First-principles data

Compound, Symmetry, Case, Functional, Result, lab value
Pb2SnSiO6, R-3, -, MS2, harmonic average of the effective mass of holes over crystal directions 0.674 mₑ, -
NiTiCl6, R3, -, DFT (LDA), magnetic moment per atom 0.2 Bohr magnetons per atom, -
Sc3AlN4, Pm-3m, -, DFT-PBE, Θ_D (elastic) 916.2 K, -
MnAs2O6, P-31m, -, DFT-PBE, magnetic moment per atom 0.6 Bohr magnetons per atom, -
NbN, I41md, "(110) surface, 7.1 Å film", rVV10, ionisation energy 3.1 eV, -
anti-CdI2-type Ti2O, -, "vanadium incorporated on the titanium sublattice, 5.56% V-doped", WC, D(E) averaged from about 0.4 eV below to about 0.4 eV above E_F 0.455 states/eV per atom, -
orthorhombic NiGe, Pnma, -, optB88-vdW, D(E) averaged from about 0.2 eV below to about 0.2 eV above E_F 0.296 states/eV per atom, -
Cs2MoTlF6, Fm-3m, -, DFT-r2SCAN, volume 21 Å³/atom, volume 20.72 Å³/atom (diffraction)